With PBEsol, we obtain for chromium nitride (CrN) (space group I4/mmm) (+1% equibiaxial strain in (110)) a mean atomic volume of 8.6 Å^3/atom. Experiment gives unstrained CrN (Fm-3m) a volume of 8.92 Å³/atom (diffraction).

With PBEsol, we obtain for Ni3PdPt4Ga4 (space group Cm) a mean atomic volume of 13.6 Å^3/atom.